First-principles data

formula & symmetry & case & functional & remark & result & measured \\
\hline
BaCaAu2Bi2 & P-3m1 & - & HSE06 & - & compression modulus 44 GPa & - \\
GaGeP & P3m1 & strained +3% in shear between [0001] and [11-20] & PET-OMat-S (machine-learned potential) & - & E$_{strain}$ 2.541 meV per atom; shearing stress (τ) 1.236 GPa & - \\
WRu$_2$Pd & P4/mmm & - & r2SCAN & - & DOS within ~0.2 eV of E$_F$ 0.497 states/eV per atom; mean Fermi speed 5.516 10⁵ m/s; ħω_p (directional average) 5.885 eV; in-plane Drude plasma frequency 6.096 eV; Drude plasma energy ħω_p along the c axis 5.437 eV; orientation-averaged ρλ product 9.659 10⁻¹⁶ Ω m² & - \\
Sn4SSe3 & Pmmm & - & HSE06 & without LO-TO splitting & highest optical phonon frequency at Γ 176 cm^-1 & - \\
Ti$_2$PtAu & P4/mmm & - & optB86b-vdW & - & DOS within ~0.2 eV of E$_F$ 1.124 states/eV per atom; mean Fermi speed 3.766 10⁵ m/s & - \\
MnRhPtAl & F-43m & - & WC & - & net magnetic moment μ 1.13 μB/atom & - \\
TiHg & P4/nmm & - & r2SCAN+D3(BJ)-ATM & - & cell volume per atom 18.7 Å3/atom & TiHg (P4/mmm): volume = 18.29 Å³/atom (diffraction) \\
Pb$_3$ZrTi$_2$O$_9$ & P4mm & - & PBEsol & doubtful: it relaxed to a cell whose proportions differ from the given one's by over 8% & elastic stiffness coefficient c$_{13}$ 85.54 GPa; elastic stiffness coefficient c$_{33}$ 84.38 GPa; elastic stiffness coefficient c$_{44}$ 33.06 GPa; Poisson's ratio from the Hill-averaged bulk and shear moduli 0.317; longitudinal sound speed in the polycrystalline material 4.463 km s⁻¹; polycrystalline transverse sound velocity 2.310 km s⁻¹ & - \\
ordered CdS$_{0.5}$Se$_{0.5}$ & I4$_1$/amd & +1.5% biaxial strain parallel to (001), zero out-of-plane strain & HISS & - & calculated smallest valence-to-conduction band gap at the same k-point 1.804 eV; E$_{strain}$ 5.149 meV per atom; mean in-plane stress σ$_∥$ (positive = tensile) 2.460 GPa & - \\
HfTiSi & I4/mmm & - & r2SCAN & - & formation energy per atom -0.76 eV atom⁻¹ & - \\
Zr$_2$Se & Cmcm & - & PBEsol & - & calculated energy gap 0.00 eV & - \\
Ni$_3$RhSi$_8$ & Pm-3m & - & r2SCAN & - & DOS within ~0.4 eV of E$_F$ 0.171 states/eV per atom; highest Γ-point phonon frequency of the simulation cell 446.5 cm^-1 & - \\
BaPtZnIn & R3m & -0.75% strain applied along the [0001] axis & r2SCAN+SOC & - & calculated energy gap 0.00 eV & - \\
ordered Sn$_{0.75}$Ge$_{0.25}$O$_2$ & P-4m2 & -2% isotropic strain within the (110) plane & r2SCAN & - & total (electronic + ionic) dielectric constant 16.3 & - \\
RbKLi$_2$S$_2$ & P4mm & - & HSE06 & - & calculated energy gap 3.95 eV & - \\
MgZr$_2$Rh & P4mm & under 6 GPa & CHGNet 0.3.0 (machine-learned potential) & - & lowest optical-branch frequency at the BZ center (negative for an imaginary mode) 83.79 cm^-1 & - \\
brookite TiO$_2$ & Pbca & +0.8% strain applied along the [001] axis & HSE06 & - & calculated energy gap 3.88 eV & unstrained TiO2 (brookite, Pbca): band gap = 3.0 eV \\
SbSBr & C2/m & under 4 GPa & HSE06+D3 & - & first-shell S bond distance (max.) 2.591 Å; relative volume change -14.69 % & - \\
NaScTe$_2$ & P6$_3$/mmc & - & LDA & - & cell volume per atom 27.3 Å3/atom & - \\
BaCe$_2$Se$_3$ & P-3m1 & - & HSE06 & doubtful & cell volume per atom 30.0 Å3/atom & - \\
alpha′-Ag3In & Pm-3m & +1% uniaxial strain along [111], other dimensions held & r2SCAN & without LO-TO splitting & highest optical phonon frequency at Γ 144 cm^-1 & - \\
Co$_2$AuCu & P4/mmm & - & r2SCAN & - & net magnetic moment μ 0.96 μB/atom & - \\
GaBNP & Pmc2$_1$ & cell parameters taken from AlBNP & r2SCAN & - & mean NN distance 1.786 Å; average Ga-site bond length (2 nearest neighbors) 1.980 Å & - \\
Ba$_4$Mn$_4$Sn$_3$Ge & I4mm & - & r2SCAN & not the ground state & calculated energy gap 0.00 eV & - \\
TaRhNiLi & I-4m2 & - & r2SCAN & - & lowest optical-branch frequency at the BZ center (negative for an imaginary mode) 167.8 cm^-1 & - \\
AlB2N3 & P3m1 & at 2.5 GPa & HSE06 & - & calculated smallest valence-to-conduction band gap at the same k-point 5.721 eV & - \\
Zr$_3$GeO$_8$ & P-43m & - & PBEsol & - & conduction-band effective mass 2.05 m₀ & - \\
Cs$_2$AgTaSe$_4$ & Fddd & - & HSE06 & - & calculated smallest valence-to-conduction band gap at the same k-point 3.098 eV & - \\
InAlPAs & Pmm2 & -0.75% strain applied along the [001] axis & rMS-RPBEl & - & cell volume per atom 24.6 Å3/atom & - \\
LaAlGe & P6/mmm & - & mBEEF & doubtful: it includes the strain energy of another functional's geometry & formation energy per atom -0.66 eV atom⁻¹ & - \\
BaRh$_2$P$_2$ & I4/mmm & - & PBEsol & - & DOS within ~0.2 eV of E$_F$ 0.630 states/eV per atom; G$_{VRH}$ 53.52 GPa; VRH Young's modulus 135.6 GPa; elastic stiffness coefficient c$_{11}$ 191.2 GPa; elastic stiffness coefficient c$_{12}$ 78.32 GPa; elastic stiffness coefficient c$_{13}$ 59.16 GPa & - \\
Sm$_2$ZnAl & P4/mmm & cell parameters taken from Sm$_2$ZnIn & PBEsol+SOC & - & net magnetic moment μ 2.99 μB/atom & - \\